First-principles data

DFT-HSE06 predicts that Ga₂GeN₄Zn (space group #111) has a calculated band gap of 2.68 eV. Measurements on Ga2GeN4Zn (alloy, P63mc) find a band gap of 3.02 eV.
r2SCAN+rVV10 gives CsCu₁₅Sn₁₆ (space group #164) a calculated band gap of 0.00 eV.
r2SCAN+rVV10 gives In₂S₃SeTl₂ (space group #15) a calculated band gap of 1.70 eV. Experiment gives it a band gap of 2.18 eV (layered, TlInS2 structural analog, 300 K, optical transmission and reflection).
DFT-r2SCAN predicts that Ca₃LiMg₃S₇SeY (space group #160) has a calculated band gap of 2.80 eV.
DFT-r2SCAN gives CsKO₃Sn₂ (space group #155) a calculated band gap of 1.55 eV.
DFT-HSE06 predicts that Cs2Mo3Te4 (space group Pm-3m) has a calculated band gap of 1.28 eV.
DFT-HSE06 predicts that Li2MgMo6Se8 (space group P1) has a calculated band gap of 2.02 eV.
r2SCAN+rVV10 gives Au₂F₈Sr (space group #126) a calculated band gap of 2.74 eV.
DFT-HSE06 predicts that bismuth orthoborate (space group #14) has a calculated band gap of 4.43 eV.
an optimally tuned hybrid with spin-orbit coupling gives lutetium orthoaluminate perovskite a calculated band gap of 8.89 eV.
DFT-r2SCAN gives Zr2AgH3 (space group P-3m1) a calculated band gap of 0.00 eV.
DFT-r2SCAN predicts that LiO₆ScTi₂ (space group #146) has a calculated band gap of 3.98 eV.
DFT-HSE06 predicts that Ca₃GeI₂ (space group #12) has a calculated band gap of 1.17 eV.
G0W0 with spin-orbit coupling gives F₁₀MoTe (space group #4) a calculated band gap of 5.83 eV.
G0W0 with spin-orbit coupling predicts that As₄Mg₉Te₆Zn₃ (space group #156) has a calculated band gap of 1.48 eV.
HSE06 with spin-orbit coupling predicts that sodium bismuth disulfide (space group #227) has a calculated band gap of 1.70 eV. As measured, NaBiS2 (alloy, Fm-3m) has a band gap of 1.4 eV (nanostructure, optical absorption).